Calculated properties

PBEsol run on hexagonal Mo2Zn2C (space group P6_3/mmc, No. 194) finished: formation energy = 0.05 eV/atom
vdW-DF run on monoclinic TiMnSe4 (space group P2/m, No. 10) finished: net magnetic moment = 0.46 μB/atom
LDA run on tetragonal Ca3In2O5Se (space group P4/mmm, No. 123) finished: mean electron effective mass = 0.20 m_e
HSE06 run on Co4Pd3Pt2 (space group C2/m) finished: calculated band gap = 0.00 eV
LDA run on orthorhombic SnBr2 (space group Pnma, No. 62) finished: volume = 28.8 Å³/atom
optB88-vdW run on tetragonal Ru2CoPt4Ag (space group P4/mmm, No. 123) finished: density of states within about 0.2 eV of the Fermi level = 1.201 states/eV per atom, spin polarisation near the Fermi level = -12.00 %, largest spin moment on one atom = 1.885 μB
HLE17 run on 6H-SiC (space group P6_3mc, No. 186), sheared by +1.5% between the [1-100] and [11-20] axes finished: hole mass (harmonic mean over directions) = 0.704 m_e, median energy of the optical transitions = 8.155 eV; vs experiment: unstrained SiC (6H, P63mc): hole mass 1 m_e
GW (G₀W₀@r2SCAN) run on orthorhombic Ga5AlP4Sb2 (space group Pmm2, No. 25) finished: calculated band gap = 1.16 eV
mTASK run on monoclinic C4H9As7 (space group P2_1/m, No. 11) finished: calculated band gap = 0.00 eV
PET-MAD-S 1.6 (machine-learned potential) run on hexagonal BaRuO3 (space group P6_3mc, No. 186), +3% isotropic strain within the (10-10) plane finished: volume = 15.3 Å³/atom; vs experiment: unstrained BaRuO3 (R-3m): volume 13.78 Å³/atom (diffraction)
r2SCAN run on α-Ga4GeO8, -3% uniaxial strain parallel to [010] finished: volume = 10.8 Å³/atom; vs experiment: unstrained Ga4GeO8 (C2/m): volume 10.84 Å³/atom (diffraction)
PBEsol run on orthorhombic K2PdS2 (space group Cmc2_1, No. 36) finished: median energy of the optical transitions = 4.379 eV
PBEsol run on orthorhombic Pb2STe (space group Cmmm, No. 65) (remark: doubtful: it relaxed to a cell whose proportions differ from the given one's by over 8%) finished: formation energy = -0.44 eV/atom
HSE06 run on rhombohedral NbPtS2Se2 (space group R3m, No. 160), under an applied pressure of 3 GPa finished: calculated band gap = 0.00 eV
SevenNet-0 (machine-learned potential) run on monoclinic MgSnSi2O7 (space group C2, No. 5) (remark: without LO-TO splitting) finished: highest zone-center phonon frequency = 1107 cm-1
LDA run on Nb2MoSe4Te2 (space group P3m1) (remark: doubtful: it includes the strain energy of another functional's geometry) finished: formation energy = -0.67 eV/atom